{"formula": "hexagonal AgLa3S7Sn", "sg": "P63", "xc": "HSE06", "calculated least direct gap [eV]": 3.08, "calculated band gap with spin-orbit coupling [eV]": 2.94}
{"formula": "orthorhombic HfO4Sn", "sg": "Cmmm", "xc": "r²SCANh", "calculated least direct gap [eV]": 4.01, "calculated band gap with spin-orbit coupling [eV]": 4.02, "density [g/cm³]": 8.15, "energy above competing phases [meV/atom]": 27}
{"formula": "tetragonal O10Sr4Ti3", "sg": "I4/mmm", "xc": "HSE06", "calculated least direct gap [eV]": 3.71, "calculated band gap with spin-orbit coupling [eV]": 3.36, "measured": "O10Sr4Ti3 (I4/mmm): band gap = 3.39 eV (film, 49.3 nm, in the basal plane, ellipsometry and reflectivity)"}
{"formula": "trigonal FeO6SbSn", "sg": "P-31c", "xc": "HSE06", "calculated least direct gap [eV]": 3.54, "density [g/cm³]": 6.42, "energy above competing phases [meV/atom]": 126}
{"formula": "Bi14Te13S8", "sg": "R3", "xc": "HSE06", "calculated least direct gap [eV]": 0.79}
{"formula": "monoclinic Ag2CdS3SiTe", "sg": "Cm", "xc": "HSE06", "calculated least direct gap [eV]": 1.73}
{"formula": "orthorhombic Se2Si", "xc": "HSE06", "calculated least direct gap [eV]": 2.67, "calculated band gap with spin-orbit coupling [eV]": 2.43, "measured": "Se2Si (phase not stated): band gap = 2.4 eV"}
{"formula": "orthorhombic Cs2Se2Zn", "sg": "Ibam", "xc": "HSE06", "calculated least direct gap [eV]": 3.19, "calculated band gap with spin-orbit coupling [eV]": 3.01, "density [g/cm³]": 4.45, "energy above competing phases [meV/atom]": -65}